DFT results

Q: What does SevenNet-0 (machine-learned potential) give for Pb2TiRuO6 in #87 (+0.8% strain applied along the [001] axis)?
A: The cell volume per atom is 13 Å3/atom.

Q: What does MACE-MPA-0 (machine-learned potential) give for gold (Au) (at a pressure of 2 GPa)?
A: The cell volume per atom is 18 Å3/atom.
Measurements on Au (Fm-3m) at ambient pressure find a volume of 16.96 Å³/atom (diffraction).

Task: estimate the PBEsol result for ordered Al0.5Ga0.5N in #166.
Answer: volumetric mass density 5.856 g/cm³, nearest-neighbor distance averaged over all atoms 2.054 Å, a 2.924 Å, c-axis lattice parameter 14.33 Å and Al-site bond length averaged over the 6 nearest neighbours 2.040 Å

Q: What does PBE give for ordered Hf0.5Ti0.5S2 in #65 (ε_biax = +4.5% in the (001) plane)?
A: The strain energy per atom is 33.45 meV/atom and the mean biaxial stress (tension positive) is 5.320 GPa.